Ba2HfGeO6 in P4/mmm by evGW0@PBEsol -> calculated band gap 5.08 eV
O8P2Zn3 in P-1 by HSE06 -> calculated band gap 5.23 eV
O2Ti(B) in C2/m, -1% uniaxial strain along [100] by HSE06 -> calculated band gap 4.33 eV [expt.: TiO2 (TiO2 (B), C2/m): band gap = 3.0 eV (n-type)]
Au2CaGeS2Se2 in C2 by PBE0 -> calculated band gap 2.56 eV
Na2O in P4_2/mnm by HSE06 -> calculated band gap 2.37 eV
cubic Hf3N4, +1.5% biaxial strain in the (110) plane by DD-r2SCANH+SOC -> calculated band gap 1.83 eV [expt.: unstrained Hf3N4 (I-43d): band gap = 2.05 eV (soft X-ray absorption and emission spectroscopy)]
Br6CaSr2 in C2/m by r2SCAN0 -> calculated band gap 6.49 eV
CrFe2Ni9 in P4/mmm by HISS -> calculated band gap 0.00 eV
ScHfAu4 in C2/m, +3% shear strain between [001] and [010] by AM05 -> calculated band gap 0.00 eV
F3NS in Pnma by GLLB-SC -> calculated band gap 7.36 eV
Li4O5W in I4 by PBEsol (remark: doubtful: two programs disagree under PBEsol) -> calculated band gap 3.24 eV [expt.: Li4O5W (P-1): optical gap = 4.12 eV (powder, absorption onset in UV-Vis diffuse reflectance)]
C6BrI2N3O6 in C2 by HISS+SOC -> calculated band gap 3.42 eV